First-principles data

RuCo$_{2}$Si$_{6}$ [P$\bar{3}$m1], under biaxial strain of +2% in the (11$\bar{2}$0) plane, other dimensions fixed; GGA-PBEsol (remark: doubtful); energy relative to the unstrained structure: 13.31 meV per atom
Ag [Fm-3m]; GGA-PBE; bulk modulus K: 87 GPa [experimental value: bulk modulus 104 GPa (300 K)]
Se [Pm$\bar{3}$m], (001) in-plane biaxial strain of +1.2%; r2SCAN+D3(BJ); electronic density of states near the Fermi level (within about 0.2 eV): 0.468 states/eV per atom; Fermi velocity averaged over the Fermi surface: 16.29 10⁵ m/s; ⟨σ$_{∥}$⟩ (tension positive): 2.116 GPa
fluorite-type LuH2 [Fm-3m]; GGA-PBE; density: 9.307 g/cm³; mean nearest-neighbour (NN) spacing: 2.173 Å; a-axis length: 5.017 Å; avg. NN distance at the Lu site (8 neighbors): 2.173 Å [experimental value: density 9.22 g/cm³ (fluorite), a = 5.033 Å (cubic fluorite-type, powder)]